We ran GW (G0W0@PBE) on Se (R-3) and found that its theoretical E_g (direct) is 2.197 eV. Measurements on Se (P3221) find a smallest direct gap of 1.95 eV (at an unstated temperature).
We ran PBEsol on an isolated sheet of CdI2 and found that its EA is 3.9 eV.
We ran optB86b-vdW on In (Im-3m) and found that its mean atomic volume is 27 Å3/atom. In experiments on In (I4/mmm), the volume is 25.49 Å³/atom (diffraction).
When monoclinic ordered Cd0.5Zn0.5S0.5Se0.5 (Cm) (ε_biax = -1.5% in the (010) plane) is calculated with PET-MAD-S 1.6+D3(BJ) (machine-learned potential), the mean atomic volume is 23 Å3/atom.
We ran r2SCAN on orthorhombic Cd2CrO4 (Fmmm) (remark: not the ground state) and found that its theoretical VBM–CBM gap is 0.0 eV.
We ran PBE on monoclinic ordered GeSn1.5Si0.5N4 (Pm) and found that its effective mass of electrons is 0.18 m_0.
When anatase HfO2 (strained +3.6% in shear between [110] and [001]) is calculated with HSE06@PBE, the theoretical E_g (direct) is 6.582 eV. As measured, unstrained HfO2 (phase not stated) has a smallest direct gap of 5.9 eV.
When orthorhombic ordered PtGe0.5Si0.5 (Pmc2_1) (ε_biax = +3% in the (001) plane) is calculated with r2SCAN, the mean atomic volume is 16 Å3/atom.
When orthorhombic ordered Na0.5Li0.5BF4 (Amm2) is calculated with PBE+D3(BJ) (remark: doubtful), the direction-averaged hole mass m_h (harmonic mean) is 6.143 m_0.
When tetragonal Ba2TiTaO6 (P4/mmm) (ε_biax = +1% in the (100) plane) is calculated with PBE, the near-Fermi-level density of states (DOS, window half-width ≈ 0.2 eV) is 0.246 states/eV per atom, the strain-induced change in total energy is 2.597 meV per atom and the average in-plane normal stress (+ tensile, − compressive) is 3.138 GPa.
When tetragonal Ni2B (I4/mcm) is calculated with LDA, the mean atomic volume is 8 Å3/atom. In experiments on Ni2B (I4/mcm), the volume is 8.82 Å³/atom (diffraction).
When monoclinic ordered In0.5Ga0.5AlO3 (Cm) (ε_biax = +1.5% in the (010) plane) is calculated with HSE06@PBE, the theoretical VBM–CBM gap is 4.2 eV.
We ran PBE on cubic Al4P3N (P-43m) and found that its mean atomic volume is 18 Å3/atom.
When GaAlAsSb (P3m1) is calculated with PET-OMAD-S (machine-learned potential), the elastic constant C44 is 24.98 GPa.
We ran PBEsol on hexagonal MnTe (P6_3/mmc) (1 GPa) (remark: doubtful) and found that its near-Fermi-level density of states (DOS, window half-width ≈ 0.2 eV) is 0.408 states/eV per atom.
When dhcp Al is calculated with r2SCAN (remark: without LO-TO splitting), the maximum zone-center phonon frequency (no LO-TO splitting) is 348 cm^-1.
We ran PBE on Pb3HfTi2O9 (Pm) and found that its mean atomic volume is 14 Å3/atom.
When rhombohedral ordered In0.5GaAl0.5O3 (R3) (-4.5% (0001) biaxial strain, out-of-plane dimension fixed) is calculated with PBEsol, the average distance from each atom to its closest neighbor is 1.874 Å, the minimum distance from O to its nearest neighbors is 1.844 Å and the longest O–neighbour distance in the first coordination sphere is 2.214 Å.
We ran r2SCAN on In3NP2 (Pm) (-0.8% biaxial strain in the (001) plane) and found that its a-axis lattice constant is 6.804 Å, its b-axis length is 3.926 Å, its c-axis lattice parameter is 9.721 Å, its density is 5.377 g/cm3, its average distance from each atom to its closest neighbor is 2.322 Å and its minimum distance from In to its nearest neighbors is 2.185 Å.
When β-quartz SiO2 is calculated with PBE0@PBE, the theoretical VBM–CBM gap is 8.2 eV. Measurements on SiO2 (amorphous, fused silica) find a band gap of 9.0 eV (298 K).
We ran PBEsol on CuCoNiAl3 (P3m1) and found that its near-Fermi-level density of states (DOS, window half-width ≈ 0.2 eV) is 0.422 states/eV per atom.
When trigonal K3ClI2 (P-3m1) (ε_biax = -2.4% in the (11-20) plane) is calculated with PBEsol, the theoretical E_g (direct) is 3.829 eV.
When Zn4Se3Te (P3m1) is calculated with LDA, the incompressibility is 66 GPa.
We ran HSE06@PBE on monoclinic ordered Sn0.25Ge0.5Si0.25O2 (P2/m) (+1% (001) biaxial strain, out-of-plane dimension fixed) and found that its theoretical VBM–CBM gap is 3.3 eV.
When trigonal MgZnAsI (P3m1) is calculated with LDA, the mean atomic volume is 28 Å3/atom.
We ran PBE on hexagonal WN (P-6m2) (in the unit cell of WC) and found that its near-Fermi-level density of states (DOS, window half-width ≈ 0.2 eV) is 0.518 states/eV per atom and its average electron speed at the Fermi level is 6.844 10⁵ m/s.
We ran PET-MAD-S 1.6 (machine-learned potential) on wurtzite CdSe (ε_biax = -1.6% in the (0001) plane) and found that its softest optical mode frequency at q = 0 (negative if unstable) is 36.26 cm^-1.
When trigonal LaYO3 (P3m1) (ε_biax = -2.4% in the (0001) plane) is calculated with PBEsol (remark: doubtful), the minimum distance from Y to its nearest neighbors is 2.183 Å and the longest Y–neighbour distance in the first coordination sphere is 2.236 Å.
We ran PBE on tetragonal Cu2OSe (P-4m2) (ε_biax = +1.6% in the (001) plane) and found that its a-axis lattice constant is 3.304 Å, its c-axis lattice parameter is 5.810 Å, its density is 5.812 g/cm3, its average distance from each atom to its closest neighbor is 2.113 Å, its minimum distance from Cu to its nearest neighbors is 2.014 Å and its longest Cu–neighbour distance in the first coordination sphere is 2.014 Å.
We ran PBE on cubic perovskite LaAlO3 (under uniaxial strain of +1% in the [001] direction) and found that its density is 6.389 g/cm3, its average distance from each atom to its closest neighbor is 2.062 Å, its minimum distance from Al to its nearest neighbors is 1.900 Å, its longest Al–neighbour distance in the first coordination sphere is 1.924 Å and its mean strain normal to the load axis is -0.269 %. When unstrained LaAlO3 (rhombohedral perovskite, R-3c) is measured, the density is 6.51 g/cm³.
When RbBaNiO3 (Cmce) is calculated with PBE+U, the E_f is -1.9 eV/atom.
We ran PBEsol on B2 AgGd (Pm-3m) and found that its theoretical VBM–CBM gap is 0.0 eV.